{"compound": "rhombohedral NaLiP2F12", "space_group": "R-3m", "method": "PBE", "computed band gap [eV]": 7.12}
{"compound": "chalcopyrite MgSiN2", "space_group": "I-42d", "experimental value": "MgSiN2 (wurtzite-type superstructure, orthorhombic, Pna21): band gap 5.6 eV (powder, X-ray absorption and emission spectroscopy)", "method": "HSE06@PBE", "computed band gap [eV]": 4.78}